Calculated properties

compound & space group & system & lab value & functional & result \\
\hline
Au1 Cr1 S2 & P$\bar{3}$m1 & - & Au1 Cr1 S2 (R3m): volume 18.78 Å³/atom (diffraction) & DFT (PBE) & volume 17.3 Å³ per atom \\
MnPtPdNi & Pmmm & - & - & vdW-DF-cx & formation energy -0.19 eV per atom \\
ZrCrN2 & P4/mmm & - & - & DFT (r2SCAN) & volume 10.9 Å³ per atom \\
Ca2 N3 V1 & C2/c & under biaxial strain of +2.25% in the (001) plane & unstrained Ca2 N3 V1 (C2/c): volume 14.09 Å³/atom (293 K, diffraction) & DFT (PBEsol) & volume 14.1 Å³ per atom \\